{"compound": "Tl2Ni3Se4", "space_group": "Fmmm", "system": "shear strain of +1.2% between the [010] and [100] directions", "method": "HSE06", "theoretical smallest direct gap [eV]": 1.069, "energy relative to the unstrained cell [meV/atom]": 0.020, "shear stress [GPa]": 0.116}
{"compound": "In6GaP7", "space_group": "R3", "method": "MACE-MPA-0 (machine-learned potential)", "shear modulus (Hill average) [GPa]": 30.14, "Young's modulus (Hill average) [GPa]": 79.04, "elastic constant C11 [GPa]": 116.8, "elastic constant C12 [GPa]": 49.65, "elastic constant C13 [GPa]": 42.65, "elastic constant C33 [GPa]": 124.5}
{"compound": "Pb2Zn3STe4", "space_group": "R3m", "method": "LDA", "remark": "doubtful: the gap is so narrow that the bands may be inverted", "hole mass (harmonic mean over directions) [m_e]": 0.312}
{"compound": "Al2Cu", "space_group": "I4/mmm", "method": "PET-OMAD-S (machine-learned potential)", "volume [Å³ per atom]": 14.1, "measured": "Al2Cu (I4/mcm): volume = 14.96 Å³/atom (diffraction)"}
{"compound": "MgLa2TaO6", "space_group": "R-3", "method": "PBEsol", "density of states within about 0.2 eV of the Fermi level [states/eV per atom]": 0.423}
{"compound": "Sc2InGaO6", "space_group": "R-3", "system": "R-3 chemical order, 33% hetero-pairs", "method": "TPSS", "remark": "doubtful: it includes the strain energy of another functional's geometry", "energy relative to the R-3 order with 67% unlike pairs [meV/atom]": -18.14}
{"compound": "Ge4Si5C3", "space_group": "Cm", "system": "at 4 GPa", "method": "MACE-MPA-0 (machine-learned potential)", "volume [Å³ per atom]": 17.5}
{"compound": "RuPt6Ni", "space_group": "P4/mmm", "method": "HSE06", "remark": "doubtful: it includes the strain energy of another functional's geometry", "energy of formation [eV per atom]": -0.16}
{"compound": "SrCaMg4Al4N8", "space_group": "P1", "system": "+2.25% biaxial strain parallel to (001)", "method": "SevenNet-l3i5+D3(BJ) (machine-learned potential)", "energy relative to the unstrained cell [meV/atom]": 9.021, "mean in-plane stress, positive in tension [GPa]": 5.174}
{"compound": "Sr2NiPtO6", "space_group": "P-3m1", "method": "CHGNet 0.3.0+D3(BJ) (machine-learned potential)", "remark": "without LO-TO splitting", "top optical phonon [cm⁻¹]": 666}
{"compound": "CaOF", "space_group": "C2/m", "method": "mBEEF", "mean electron mass [electron masses]": 1.42}
{"compound": "ZnSb2O6", "space_group": "P-31m", "method": "PBEsol", "bulk modulus [GPa]": 137}
{"compound": "Cd3Hg5Se4Te4", "space_group": "R3m", "method": "PET-OMat-S (machine-learned potential)", "shear modulus (Hill average) [GPa]": 13.56, "Young's modulus (Hill average) [GPa]": 36.24, "elastic constant C11 [GPa]": 59.18, "elastic constant C12 [GPa]": 27.32, "elastic constant C13 [GPa]": 23.77, "elastic constant C33 [GPa]": 64.36}
{"compound": "La2MoO6", "space_group": "I-42m", "method": "HSE06", "remark": "doubtful: it includes the strain energy of another functional's geometry", "energy of formation [eV per atom]": -2.99}
{"compound": "MnCoP2", "space_group": "P4/mmm", "system": "pressurized to 6 GPa", "method": "HISS", "volume [Å³ per atom]": 9.8}
{"compound": "Fe4PtPd3", "space_group": "P4/mmm", "method": "PET-OMat-S (machine-learned potential)", "lowest optical phonon at the zone centre (negative if imaginary) [cm⁻¹]": 57.60}